First-principles data

In the lab, MgAl2O4 (Fd-3m) shows a C44 of 156.5 GPa (spinel, single crystal, 300 K). According to rev-vdW-DF2, MgAl2O4 spinel has an elastic constant C33 of 264 GPa, an elastic constant C44 of 144 GPa and an elastic constant C66 of 144 GPa.
Experiment gives HgTe (F-43m) a zone-centre TO phonon of 14.63 meV (zinc blende, 290 K, neutron scattering). At the AM05 level, coloradoite (HgTe) shows a TO phonon at Γ of 104 cm⁻¹.
According to MS2, Tl2SnS3 [No. 12] has a formation energy of -0.40 eV/atom.
Measurements on SnSe (Pnma) find a bulk modulus of 31.1 GPa (alpha-SnSe, GeS type, orthorhombic Pnma, synchrotron powder XRD in DAC). At the PBE0, Reuss's bound, as under hydrostatic pressure level, α-SnSe shows a bulk modulus of 22 GPa.
Measurements on Ba2BiInSe5 (Cmc21) find an optical gap of 1.4 eV (powder, 298 K, diffuse reflectance). According to evGW0, Ba2BiInSe5 [Cmc21] (on the r2SCAN+rVV10 structure) has a theoretical band gap of 2.17 eV.
In the lab, K2Mo3O10 (C2/c) shows a volume of 16.02 Å³/atom (diffraction). According to BLYP, K2Mo3O10 [C2/c] has a volume of 18.8 Å³/atom.
Experiment gives CsAuCl3 (I4/mmm) a = 7.49, c = 10.87 Å (tetragonal perovskite superlattice). According to BEEF-vdW, tetragonal CsAuCl3 perovskite has a lattice constant a of 7.750 Å and a lattice constant c of 11.387 Å.
When CaZn2 (Imma) is measured, a = 4.591, b = 7.337, c = 7.667 Å (on the paper's own axes). According to rev-vdW-DF2, CaZn2 [Imma] has a lattice constant a of 4.540 Å, a lattice constant b of 7.285 Å and a lattice constant c of 7.505 Å.